{"compound": "Nb-W compound Nb2W7", "space_group": "P-3m1, No. 164", "method": "SCAN", "remark": "doubtful", "density of states within about 0.2 eV of the Fermi energy [states/eV per atom]": 0.378}
{"compound": "hafnium vanadium oxide HfVO4", "space_group": "C2/m, No. 12", "system": "+1.6% (001) biaxial strain", "method": "PBEsol+DMFT", "largest screened d-shell local moment in the paramagnetic phase [μ_B]": 1.012, "highest instantaneous on-site magnetic moment of the d electrons [μ_B]": 1.571}
{"compound": "C4H14Cl2CoN2O6", "space_group": "P2_1/c, No. 14", "method": "r2SCAN", "remark": "without LO-TO splitting", "maximum zone-center phonon frequency (no LO-TO splitting) [cm⁻¹]": 3595}
{"compound": "hcp Ta", "observed": "Ta (cubic, Im-3m): density 16.6 g/cm³", "method": "r2SCAN", "mass density [g cm⁻³]": 16.21, "avg. NN distance rNN [Å]": 2.890, "unit-cell edge length a [Å]": 2.890, "c lattice constant [Å]": 5.125, "avg. NN distance at the Ta site (12 neighbors) [Å]": 2.974}
{"compound": "FePd3Ni4", "space_group": "Immm", "method": "PET-OMat-S (machine-learned potential)", "bulk modulus K [GPa]": 111}
{"compound": "Pb2OSe", "space_group": "P4/nmm, No. 129", "method": "BEEF-vdW", "softest optical mode frequency at q = 0 (negative if unstable) [cm⁻¹]": -65.03}
{"compound": "C14H8ClNO2", "space_group": "P2_12_12_1, No. 19", "system": "at p = 3 GPa", "observed": "C14H8ClNO2 (P212121): a = 6.819, b = 7.706, c = 21.749 Å (294 K, diffraction, on the paper's own axes)", "method": "r²SCAN+D3(BJ)", "unit-cell edge length a [Å]": 6.588, "lattice constant b [Å]": 6.752, "c lattice constant [Å]": 20.89, "mass density [g cm⁻³]": 1.842, "avg. NN distance rNN [Å]": 1.182, "shortest Cl–neighbor distance in the first coordination shell [Å]": 1.724}
{"compound": "hafnium platinum sulfide Hf2PtS6", "space_group": "R-3, No. 148", "system": "cell parameters taken from Hf2PtSe6", "method": "rev-vdW-DF2", "calculated direct band gap [eV]": 1.510}
{"compound": "Pb3Hg4STe6", "space_group": "R3m, No. 160", "method": "mBEEF", "remark": "doubtful: the gap is so narrow that the bands may be crossed or inverted", "calculated bandgap [eV]": 0.06}
{"compound": "lead zinc sulfide Pb4ZnS5", "space_group": "R-3m, No. 166", "method": "r2SCAN", "calculated bandgap [eV]": 0.47}
{"compound": "Co2Ru4Ni6Cu3", "space_group": "C2/m", "system": "-0.75% uniaxial strain along [010]", "method": "r2SCAN", "density of states within about 0.4 eV of the Fermi energy [states/eV per atom]": 0.935, "spin polarization P close to the Fermi level [%]": -29.29, "largest local magnetic moment (spin contribution) [μ_B]": 1.674}
{"compound": "Sr-La-Mg compound SrLa3Mg4", "space_group": "Cmmm, No. 65", "method": "r²SCAN+SOC", "remark": "doubtful: it includes the strain energy of another functional's geometry", "energy relative to the P4/mmm ordering [meV per atom]": -5.367}
{"compound": "Sn5SSe9", "space_group": "P3m1", "method": "rVV10", "remark": "without LO-TO splitting", "maximum zone-center phonon frequency (no LO-TO splitting) [cm⁻¹]": 279}
{"compound": "Al5NAs3Sb", "space_group": "Cm, No. 8", "method": "PET-OMat-S (machine-learned potential)", "GH [GPa]": 31.12, "isotropic Young's modulus in the Voigt–Reuss–Hill (VRH) scheme [GPa]": 80.59, "Poisson's ratio from the Hill-averaged bulk and shear moduli": 0.295, "vL (polycrystal) [km s⁻¹]": 5.400, "polycrystalline transverse sound velocity [km s⁻¹]": 2.912, "θD from the mean sound velocity [K]": 343.2}
{"compound": "rubidium gold rhodium fluoride Rb2AuRhF6", "space_group": "Fm-3m, No. 225", "method": "BLYP", "calculated direct band gap [eV]": 0.660}
{"compound": "Li3N", "space_group": "Cmcm", "observed": "Li3N (P6/mmm): refractive index 2.12 (at 589 nm, only one index listed)", "method": "B1WC", "strong-absorption onset (α = 10 μm⁻¹) [eV]": 3.633, "reflectivity R(λ = 589 nm) [%]": 14.40, "index of refraction n for 589 nm light": 2.223, "extinction coefficient at 589 nm": 0.000, "index of refraction n for 193 nm light": 1.435, "extinction coefficient at 193 nm": 1.886}